Simulation summary

RhNiSi3Ge in P21/m, monoclinic
functional: PET-OMat-S (machine-learned potential)
K_0: 139 GPa

gadolinium trihydride (GdH3) in P63/mmc, hexagonal, biaxially strained by +2% in the (0001) plane, cell otherwise fixed
functional: PBEsol+SOC
near-Fermi-level density of states (DOS, window half-width ≈ 0.2 eV): 0.038 states/eV per atom
maximum spin magnetic moment on a single atom: 6.759 μB
magnitude of the largest atomic orbital magnetic moment: 0.017 μB

lithium barium orthosilicate (Li2BaSiO4) in I-42m, tetragonal, lattice fixed to that of Li2BaGeO4
functional: r2SCAN
directional harmonic mean hole mass ⟨1/m_h*⟩⁻¹: 1.383 m0

Na2LiSbSe4 in I-4
functional: PET-OMat-S (machine-learned potential)
elastic constant C11: 37.85 GPa
elastic constant C12: 13.94 GPa
elastic constant C13: 17.10 GPa
elastic constant C33: 13.41 GPa
elastic constant C44: 8.64 GPa

BaLuP2O8 in P-3m1, at 2 GPa
functional: PBEsol
near-Fermi-level density of states (DOS, window half-width ≈ 0.4 eV): 0.746 states/eV per atom

Na4SO5 in I4, tetragonal
functional: HSE06
V/N: 11.8 A^3/atom

Ru6CoNi3 in P4mm, tetragonal, biaxial ε_∥ = -3.6%, (001) plane
functional: r2SCAN
near-Fermi-level density of states (DOS, window half-width ≈ 0.2 eV): 1.129 states/eV per atom
spin polarisation near the Fermi level: -6.48 %

CsMnSb in P4/nmm, tetragonal
functional: DD-r2SCANH
calculated minimum direct band gap: 1.466 eV
maximum spin magnetic moment on a single atom: 4.236 μB
lab value: ordered moment = 4.31 μB (for Mn, at 10 K, by neutron diffraction)

PbSbAsO6 in P312, trigonal, lattice fixed to that of BaSbAsO6
functional: r2SCAN
directional harmonic mean hole mass ⟨1/m_h*⟩⁻¹: 0.710 m0
Voigt–Reuss–Hill shear modulus: 41.21 GPa
Hill Young's modulus E_H: 106.6 GPa
elastic constant C11: 219.3 GPa
elastic constant C12: 95.55 GPa

MgZn7S4Se4 in P3m1, trigonal
functional: GLLB-SC
calculated minimum direct band gap: 2.721 eV

Nb3V5Ni in Imm2, orthorhombic
functional: r2SCAN
near-Fermi-level density of states (DOS, window half-width ≈ 0.2 eV): 1.024 states/eV per atom

Bi2S3 in P31c, +0.8% biaxial strain in the (0001) plane
functional: HSE06
out-of-plane strain normal to (0001): -0.115 %

La2AlInO6 in R-3, rhombohedral, lattice fixed to that of La2ScAlO6
functional: GW (G0W0@PBE)
calculated minimum direct band gap: 6.727 eV
optical transition energy (median): 10.84 eV

NaMgSb in P4/nmm, +1% uniaxial strain along [110]
functional: PET-OMAD-S+D3(BJ) (machine-learned potential)
strain energy: 0.313 meV per atom
axial stress under uniaxial loading (tensile positive): 0.401 GPa

WCo2Ni in P4/mmm
functional: SevenNet-0 (machine-learned potential)
Voigt–Reuss–Hill shear modulus: 88.12 GPa
Hill Young's modulus E_H: 237.8 GPa
elastic constant C11: 342.0 GPa
elastic constant C12: 210.3 GPa
elastic constant C13: 228.4 GPa
elastic constant C33: 350.1 GPa

MnNiS2 in P-4m2, tetragonal
functional: rev-vdW-DF2
near-Fermi-level density of states (DOS, window half-width ≈ 0.2 eV): 0.587 states/eV per atom
Fermi velocity averaged over the Fermi surface: 2.864 10⁵ m/s

1T''-vanadium ditelluride in C2/m, monoclinic
functional: HSE06
near-Fermi-level density of states (DOS, window half-width ≈ 0.4 eV): 0.254 states/eV per atom

LiCd3Ta2Pd18 in I4mm
functional: r2SCAN
V/N: 15.5 A^3/atom

CaPdSi in P21/c, monoclinic
functional: HSE12s
calculated VBM–CBM gap: 0.00 eV

RuIn3 in P42/mnm
functional: HSE06
calculated minimum direct band gap: 1.134 eV

Ti4MoPt3 in P4/mmm, tetragonal, lattice fixed to that of Ti4MoCo3
functional: TM
near-Fermi-level density of states (DOS, window half-width ≈ 0.2 eV): 1.053 states/eV per atom

Cu2ZnGeS2Te2 in C2, monoclinic
functional: r2SCAN
directional harmonic mean hole mass ⟨1/m_h*⟩⁻¹: 0.278 m0

GaB5P6 in P3m1, trigonal
functional: HSEsol
calculated VBM–CBM gap: 0.00 eV

HgTa2O6 in P42/mnm, tetragonal, biaxial ε_∥ = +3%, (001) plane
functional: TM
strain energy: 15.69 meV per atom
average in-plane normal stress (+ tensile, − compressive): 6.746 GPa